Computed values

CsTa6Si6N15 in P-62m, no. 189 by r2SCAN → ΔE<sub>f</sub> -1.26 eV/atom
CoSiN<sub>2</sub> in No. 122 by HSE06+D3 → ΔE<sub>f</sub> -0.93 eV/atom
K3V(O2)4 in I-42m by r2SCAN → ΔE<sub>f</sub> -1.43 eV/atom
lithium barium tungsten oxide (LiBa<sub>2</sub>WO<sub>6</sub>) in No. 225 by r2SCAN → ΔE<sub>f</sub> -2.62 eV/atom
Ca-Cu-Ga compound CaCu<sub>2</sub>Ga<sub>2</sub> in No. 139 by r2SCAN → ΔE<sub>f</sub> -0.33 eV/atom
potassium cadmium telluride (K<sub>16</sub>Cd<sub>8</sub>Te<sub>15</sub>) in No. 5 by r2SCAN+rVV10 → ΔE<sub>f</sub> -0.99 eV/atom
GaTi2VO8 in P2/c by r2SCAN+rVV10 → ΔE<sub>f</sub> -2.86 eV/atom
cesium thorium tin phosphide (CsThSnP<sub>3</sub>) in No. 63 by r2SCAN → ΔE<sub>f</sub> -0.79 eV/atom
strontium titanium oxide (SrTiO<sub>3</sub>) in No. 194 by r2SCAN+U+rVV10 → ΔE<sub>f</sub> -3.43 eV/atom; vs lab value: SrTiO3 (perovskite, Pm-3m): formation enthalpy -1653 kJ/mol (galvanic cell measurements)
Sr<sub>5</sub>Te<sub>2</sub>S<sub>3</sub> in No. 164 by r2SCAN+rVV10 → ΔE<sub>f</sub> -2.25 eV/atom
Ga<sub>27</sub>AsN<sub>26</sub> in No. 216 by r2SCAN → ΔE<sub>f</sub> -0.56 eV/atom
strontium ruthenium phosphide (Sr<sub>4</sub>Ru<sub>7</sub>P<sub>8</sub>) in No. 131 by SCAN → ΔE<sub>f</sub> -0.96 eV/atom
thallium lanthanum oxide (TlLaO<sub>2</sub>) in No. 166 by r2SCAN+rVV10 → ΔE<sub>f</sub> -2.48 eV/atom
Pr<sub>7</sub>SBr<sub>12</sub> in No. 148 by r2SCAN+rVV10 → ΔE<sub>f</sub> -2.02 eV/atom
Ni<sub>2</sub>Pt<sub>9</sub>CuZn<sub>3</sub>Al in No. 123 by r2SCAN → ΔE<sub>f</sub> -0.45 eV/atom
BiGaO3 in R-3 by vdW-DF3-opt2 → ΔE<sub>f</sub> -1.60 eV/atom
Sb<sub>22</sub>Te<sub>3</sub> in No. 146 by r2SCAN+D4 → ΔE<sub>f</sub> 0.00 eV/atom
iron rhenium oxide (FeReO<sub>5</sub>) in No. 85 by r2SCAN+U → ΔE<sub>f</sub> -1.70 eV/atom
SrY8Si9 in Cmcm by LDA → ΔE<sub>f</sub> -0.89 eV/atom
calcium lanthanum oxide (Ca<sub>5</sub>La<sub>2</sub>O<sub>8</sub>) in No. 71 by r2SCAN → ΔE<sub>f</sub> -3.18 eV/atom
Sc<sub>7</sub>O<sub>6</sub>N<sub>3</sub> in No. 162 by r2SCAN → ΔE<sub>f</sub> -3.11 eV/atom
YZr<sub>2</sub>O<sub>5</sub>Cl in No. 164 by r2SCAN+rVV10 → ΔE<sub>f</sub> -3.65 eV/atom
Na3VSe4 in I-42d by r2SCAN+rVV10 → ΔE<sub>f</sub> -1.09 eV/atom
ThW6Se6S2 in R-3 by r2SCAN+rVV10 → ΔE<sub>f</sub> -0.69 eV/atom
Ca2SnTe3 in Immm by r2SCAN+rVV10 → ΔE<sub>f</sub> -1.35 eV/atom
potassium palladium germanide (K<sub>2</sub>Pd<sub>3</sub>Ge<sub>3</sub>) in No. 129 by r2SCAN+rVV10 → ΔE<sub>f</sub> -0.36 eV/atom
Ca<sub>2</sub>Ni<sub>8</sub>CSb<sub>4</sub> in No. 121, treated as non-magnetic by r2SCAN → ΔE<sub>f</sub> -0.20 eV/atom
Mn<sub>3</sub>In<sub>3</sub>TiSbO<sub>12</sub> in No. 146 by r2SCAN+U → ΔE<sub>f</sub> -2.13 eV/atom
Zn<sub>3</sub>GeTe<sub>5</sub> in No. 1 by r2SCAN+rVV10 → ΔE<sub>f</sub> -0.34 eV/atom
In<sub>4</sub>AsSe<sub>3</sub> in No. 139 by r2SCAN+rVV10 → ΔE<sub>f</sub> -0.50 eV/atom
Sc4Zr2Cu8Be12Zn3 in I4/mmm by r2SCAN → ΔE<sub>f</sub> -0.26 eV/atom
barium platinum silicide (BaPtSi<sub>3</sub>) in No. 107 by r2SCAN → ΔE<sub>f</sub> -0.64 eV/atom